Na2LiAg2F5 (Imm2), at 12 GPa by HSE06@PBE -> calculated band gap 2.60 eV
B4N3As (Pmm2) by PBE+D3(BJ) -> volume 10.9 Å³ per atom
zinc-blende AlP (F-43m), -2% biaxial strain in the (110) plane by GGA-PBE (remark: without LO-TO splitting) -> top optical phonon 445 cm⁻¹ [measured: unstrained AlP (F-43m): zone-centre TO phonon = 54.6 meV (300 K)]
CrMoO6 (P4/mmm) by GGA-PBEsol (remark: doubtful) -> largest spin moment on one atom 0.000 μB
ordered W0.5Mo0.5O3 (Cmmm) by GGA-PBE (remark: doubtful: the gap is so narrow that the bands may be inverted) -> mean electron mass 0.23 electron masses
CrTiCN (P4/mmm) by LDA (remark: not the ground state) -> energy of formation -0.85 eV per atom
TaVN2 (Amm2), +1.6% biaxial strain in the (001) plane, other dimensions held by PET-OMat-S (machine-learned potential) -> energy relative to the unstrained cell 12.59 meV/atom, mean in-plane stress, positive in tension 12.35 GPa
Ge2N2O (Cmc21), +1.5% equibiaxial strain in (001), other strain components zero by GGA-PBE (remark: doubtful) -> hole mass (harmonic mean over directions) 1.630 m_e
Al3Ti3C4 (P3m1) by GGA-PBEsol -> density of states within about 0.2 eV of the Fermi level 0.521 states/eV per atom
cubic CsPbF3 (Pm-3m), +1.5% biaxial strain in the (001) plane by GGA-PBE -> density 5.475 g/cm³, mean distance to the nearest neighbour 2.664 Å, shortest distance from Cs to its first shell of neighbours 3.480 Å, longest distance from Cs to its first shell of neighbours 3.517 Å, strain normal to the (001) plane -0.657 % [measured: unstrained CsPbF3 (Pm-3m): density = 6 g/cm³]
α-germanium telluride (R3m), -1% biaxial strain parallel to (0001) by LDA -> volume 25.4 Å³ per atom [measured: unstrained GeTe (Fm-3m): volume = 26.81 Å³/atom (diffraction)]
Nb3N5 (Cmcm), +3.6% uniaxial strain along [100], other dimensions held by GGA-PBE -> calculated smallest direct gap 1.028 eV
ordered ZnS0.5Se0.5 (R3m) by GGA-PBEsol (remark: doubtful: it includes the strain energy of another functional's geometry) -> energy of formation -0.72 eV per atom
Co2PtNi (Cmmm), -2.25% uniaxial strain parallel to [001] by PET-OMat-S (machine-learned potential) -> energy relative to the unstrained cell 6.378 meV/atom, uniaxial stress, positive in tension -7.769 GPa
Ti5Nb2NiSi8 (Pm), +2% biaxial strain parallel to (001) by r²SCAN -> density of states within about 0.4 eV of the Fermi level 0.473 states/eV per atom, energy relative to the unstrained cell 8.427 meV/atom, mean in-plane stress, positive in tension 4.625 GPa
TiGaCl6 (R3) by rVV10 (remark: doubtful: the gap is so narrow that the bands may be inverted) -> hole mass (harmonic mean over directions) 3.331 m_e
δ-titanium hydride, at a pressure of 9 GPa by GGA-PBE -> density of states within about 0.2 eV of the Fermi level 0.551 states/eV per atom, mean Fermi velocity 1.971 10⁵ m/s
RuFe2Co (P4/mmm) by GGA-PBE -> volume 12.4 Å³ per atom
Ag9InSnBi (P3m1), -1% biaxial strain parallel to (0001) by GGA-PBE -> density of states within about 0.4 eV of the Fermi level 0.320 states/eV per atom, energy relative to the unstrained cell 1.239 meV/atom, mean in-plane stress, positive in tension -1.027 GPa
L12 Pt3Ga by RPBE (remark: doubtful) -> density of states within about 0.2 eV of the Fermi level 0.620 states/eV per atom
10H-silicon carbide (P3m1), +3.6% equibiaxial strain in (0001), other strain components zero by SevenNet-l3i5 (machine-learned potential) -> energy relative to the unstrained cell 42.74 meV/atom, mean in-plane stress, positive in tension 17.05 GPa
Ba2SnPbO6 (I4/m) by SevenNet-l3i5 (machine-learned potential) -> volume 15.6 Å³ per atom
CoNi2Si6 (P-3m1) by GFN1-xTB (tight binding) -> volume 14.4 Å³ per atom
Li2TaNbSe6 (R3) by GGA-PBE -> hole mass (harmonic mean over directions) 0.446 m_e